{"compound": "Al0.25Sc0.75F3", "space_group": "R-3c", "system": "random alloy", "method": "DFT (r2SCAN)", "formation energy [eV/atom]": -4.15}
{"compound": "HfSe1.875S1.125", "space_group": "P2_1/m", "system": "chemically disordered alloy", "method": "r2SCAN+rVV10", "formation energy [eV/atom]": -1.25}
{"compound": "Ti1.5V1.5B4", "space_group": "Immm", "system": "chemically disordered alloy", "method": "DFT (r2SCAN)", "formation energy [eV/atom]": -0.94}
{"compound": "Co0.5Ni1.5B", "space_group": "I4/mcm", "system": "chemically disordered alloy", "method": "DFT (r2SCAN)", "formation energy [eV/atom]": -0.24}
{"compound": "C14 Al2Hf", "space_group": "P6_3/mmc", "method": "DFT (r2SCAN)", "formation energy [eV/atom]": -0.51}
{"compound": "In3BiS6", "space_group": "P2_1/m", "method": "r2SCAN+rVV10", "formation energy [eV/atom]": -0.67}
{"compound": "y-yttrium disilicate", "method": "DFT (r2SCAN)", "formation energy [eV/atom]": -3.50}
{"compound": "CaGe2P2", "space_group": "R-3m", "method": "r2SCAN+rVV10", "formation energy [eV/atom]": -0.50}
{"compound": "Ir0.25Pd0.75Ge", "space_group": "Pnma", "system": "chemically disordered alloy", "method": "DFT (r2SCAN)", "formation energy [eV/atom]": -0.42}
{"compound": "Cu0.9Ag0.1GaTe2", "space_group": "I-42d", "system": "random alloy", "method": "r2SCAN+rVV10", "formation energy [eV/atom]": -0.32}
{"compound": "iridium triarsenide", "space_group": "Im-3", "method": "DFT (r2SCAN)", "formation energy [eV/atom]": -0.49}
{"compound": "FeVP", "space_group": "Pnma", "method": "DFT (r2SCAN)", "formation energy [eV/atom]": -0.71}
{"compound": "AlTeSe4", "space_group": "P2/m", "method": "r2SCAN+rVV10", "formation energy [eV/atom]": -0.34}
{"compound": "Ni0.25Pd0.75Ge", "space_group": "Pnma", "system": "chemically disordered alloy", "method": "DFT (r2SCAN)", "formation energy [eV/atom]": -0.36}
{"compound": "GaP0.625As0.375", "space_group": "P6_3mc", "system": "chemically disordered alloy", "method": "DFT (r2SCAN)", "formation energy [eV/atom]": -0.48}
{"compound": "IrSbS0.75Te0.25", "space_group": "P2_13", "system": "chemically disordered alloy", "method": "DFT (r2SCAN)", "formation energy [eV/atom]": -0.52}
{"compound": "Ag3VO4", "space_group": "C2/c", "method": "DFT (r2SCAN)", "formation energy [eV/atom]": -1.26}
{"compound": "Ga0.75Fe0.25N", "space_group": "F-43m", "system": "chemically disordered alloy", "method": "DFT (r2SCAN)", "formation energy [eV/atom]": -0.47}
{"compound": "Gd0.625Y0.375VO4", "space_group": "I4_1/amd", "system": "chemically disordered alloy", "method": "DFT (r2SCAN)", "formation energy [eV/atom]": -3.27}
{"compound": "Zr5Pt1.5Sb1.5", "space_group": "P6_3/mcm", "system": "chemically disordered alloy", "method": "DFT (r2SCAN)", "formation energy [eV/atom]": -0.82}
{"compound": "Pt0.5Ni0.5Te2", "space_group": "P-3m1", "system": "random alloy", "method": "r2SCAN+rVV10", "formation energy [eV/atom]": -0.33}
{"compound": "Cd0.938Sr0.062S", "space_group": "P63mc", "system": "random alloy", "method": "r2SCAN+rVV10", "formation energy [eV/atom]": -0.86}
{"compound": "Cu0.733Pd0.267RhO2", "space_group": "R-3m", "system": "chemically disordered alloy", "method": "DFT (r2SCAN)", "formation energy [eV/atom]": -0.77}
{"compound": "Fe0.75Y0.25Pd3", "space_group": "Pm-3m", "system": "random alloy", "method": "DFT (r2SCAN)", "formation energy [eV/atom]": -0.31}
{"compound": "RaSb2F12", "space_group": "C2", "method": "r2SCAN+rVV10", "formation energy [eV/atom]": -2.90}
{"compound": "CdSn0.1Si0.9P2", "space_group": "I-42d", "system": "chemically disordered alloy", "method": "r2SCAN+rVV10", "formation energy [eV/atom]": -0.26}
{"compound": "InIrCoZr", "space_group": "F-43m", "method": "DFT (r2SCAN)", "formation energy [eV/atom]": -0.56}
{"compound": "VBi6O12", "space_group": "R-3", "method": "DFT (r2SCAN)", "formation energy [eV/atom]": -1.43}
{"compound": "silicon monotelluride", "space_group": "R-3m", "method": "r2SCAN+rVV10", "formation energy [eV/atom]": 0.05}
{"compound": "In2AgAsTe2", "space_group": "I-4m2", "method": "r2SCAN+rVV10", "formation energy [eV/atom]": -0.33}
{"compound": "FeB-type YCu", "space_group": "Pnma", "method": "DFT (r2SCAN)", "formation energy [eV/atom]": -0.24, "lab value": "YCu (Pm-3m): formation enthalpy = -39 kJ/mol, or -0.2 eV/atom"}
{"compound": "Co0.5Mg0.5CrO4", "space_group": "Cmcm", "system": "chemically disordered alloy", "method": "r2SCAN+U", "formation energy [eV/atom]": -1.90}